Simulation summary

compound & symmetry & case & theory & volume [Å³/atom] & expt. \\
\hline
Ti₅Ir₃ & P4/mmm & - & DFT-PBEsol & 14.8 & - \\
CaAu₂InS₄ & I4̄2m & - & DFT-PBEsol & 21.1 & - \\
AlBNAs & R3m & (112̄0) plane strained biaxially by -2% & PET-OMAD-S (machine-learned potential) & 12.0 & - \\
SnSi₅ & P3m1 & - & mBEEF & 22.1 & - \\
Sc₆P₃TeSe₂ & C2/m & - & PET-MAD-S 1.6 (machine-learned potential) & 20.4 & - \\
La3AgO6 & P2/m & - & rMS-RPBEl & 15.8 & - \\
Hg₃ZnSe₄ & R3m & - & r2SCAN+D3(BJ)-ATM & 27.4 & - \\
RhSn₂ & I4/mcm & - & MACE-MPA-0 (machine-learned potential) & 20.1 & volume 19.37 Å³/atom (diffraction) \\
InGaPAs & P3m1 & +1.6% biaxial strain in the (10-10) plane & DFT-HSE06 & 24.9 & - \\
MgLa₂Al₇ & P4̄m2 & - & DFT-PBEsol & 21.3 & - \\
BaPt₄Cd & F4̄3m & - & DFT (LDA) & 18.6 & - \\
ZnSc₂SnN₄ & I4̄ & - & HISS & 13.8 & - \\